Calculated properties

- cubic Tl₃NbSe₄ [I4̄3m]: PBEsol static relative permittivity 21.0
- dhcp aluminium, initial space group P63/mmc: LDA V/N 15.8 A^3/atom [measured: Al (Fm-3m): volume = 16.60 Å³/atom (diffraction)]
- delta2-molybdenum mononitride: PBE density of states within about 0.2 eV of the Fermi energy 0.477 states/eV per atom, average v_F 6.823 10⁵ m/s
- hexagonal manganese bismuthide [P6₃/mmc], under biaxial strain of -0.75% in the (112̄0) plane: LDA V/N 20.2 A^3/atom
- α-bismuth iron oxide, 3 GPa: HSE06 calculated energy gap 3.24 eV
- orthorhombic Sc₃InN₄ [Cmmm]: PBE E_rel (reference: C2/m ordering, 42% unlike pairs) 2.821 meV per atom
- trigonal WMoO₄ [P3̄m1]: LDA calculated direct gap E_g,dir 1.195 eV
- orthorhombic Mn₂FeNi₃ [Pmmm]: RPBE calculated energy gap 0.00 eV
- NbMoV2O8 [Pmmm], +1.6% biaxial strain in the (001) plane: PBE net magnetic moment μ 0.34 μB per atom
- tetragonal Pb₂HgSeTe₂ [I4mm]: r²SCAN+rVV10 density of states within about 0.2 eV of the Fermi energy 0.401 states/eV per atom
- orthorhombic SiGe [Pmna], under biaxial strain of -3% in the (001) plane: PBEsol (remark: without LO-TO splitting) highest-frequency Γ mode without LO–TO splitting 512 cm^-1 [measured: Si0.5Ge0.5 (diamond-type random alloy, Fd-3m): highest zone-centre phonon = 490 cm⁻¹ (film, 300 K, Raman scattering)]
- rutile NbO2 [P42/mnm], at 6 GPa: PBEsol V/N 11.4 A^3/atom [measured: NbO2 (I41/a) at ambient pressure: volume = 11.72 Å³/atom (diffraction)]
- tetragonal sodium tetrahydroaluminate [I4₁/a]: r2SCAN (remark: without LO-TO splitting) highest-frequency Γ mode without LO–TO splitting 1825 cm^-1 [measured: highest zone-centre phonon = 1762 cm⁻¹ (Raman)]
- orthorhombic SnHfSi₂O₈ [Pmmm]: PBEsol calculated direct gap E_g,dir 2.004 eV
- TaSbSe5 [I4mm]: PBE V/N 47.0 A^3/atom
- rhombohedral lanthanum scandium oxide [R3̄c]: PBE harmonic mean of the directional hole effective masses 0.849 m_e
- Co3NiSi8 [C2/m], +0.5% biaxial strain in the (001) plane: PBEsol V/N 12.6 A^3/atom
- Ta2NbN3 [P3m1]: PET-OMat-S (machine-learned potential) lowest optical-branch frequency at the BZ center (negative for an imaginary mode) -35.38 cm^-1
- cubic Hf₃TiN₄ [Pm3̄m]: PET-OMat-S (machine-learned potential) V/N 11.2 A^3/atom
- α-SnO [P4/nmm], +1.6% biaxial strain in the (001) plane: PBE+D3(BJ) (001) out-of-plane strain -1.131 %
- cubic Mg₃Sb [Pm3̄m]: LDA ΔH_f -0.20 eV per atom
- Hg3ZnTe4 [P-4m2], +1.2% biaxial strain in the (001) plane: LDA (remark: without LO-TO splitting) highest-frequency Γ mode without LO–TO splitting 170 cm^-1
- rhombohedral CaSc₂ZrO₆ [R32]: PBEsol crystallographic density D_x 4.332 g/cc, average nearest-neighbour interatomic distance 2.029 Å, a-axis length 5.570 Å, c-axis lattice parameter 13.58 Å, mean distance d_avg of the 3 nearest atoms from the Ca site 2.230 Å
- monoclinic Ge₄SSe₂Te [Pm], under biaxial strain of -2% in the (001) plane: r2SCAN effective mass of electrons 0.24 m_e
- orthorhombic lead(II) zirconate [Amm2], under biaxial strain of +1.6% in the (001) plane: CHGNet 0.3.0+D3(BJ) (machine-learned potential) strain energy 4.581 meV per atom, mean in-plane stress (negative in compression) 3.158 GPa
- orthorhombic GeSiO₄ [Cmmm]: GW (G0W0@PBE) calculated direct gap E_g,dir 5.370 eV
- hexagonal NiFe₉ [P6̄m2]: MACE-MPA-0 (machine-learned potential) lowest optical-branch frequency at the BZ center (negative for an imaginary mode) 29.73 cm^-1
- KAg3Mn4F12 [Amm2]: PBE+U net magnetic moment μ 0.00 μB per atom
- trigonal InGa₄AlP₆ [P3m1]: PBE0@PBE calculated direct gap E_g,dir 2.392 eV
- Ni3Cu3Sn2 [R-3m]: PBE V/N 13.8 A^3/atom
- Mn3ZnC [Pm-3m], spins ferromagnetic: rSCAN net magnetic moment μ 1.74 μB per atom [measured: Mn3ZnC (perovskite, Pm-3m): saturation moment per atom = 0.948 μB (printed per Mn atom)]
- monoclinic Sc₂GaAl₃N₆ [Cm], uniaxial [100] strain of -0.5%: PBEsol harmonic mean of the directional hole effective masses 0.543 m_e, strain energy 0.235 meV per atom, uniaxial normal stress (compression negative) -1.454 GPa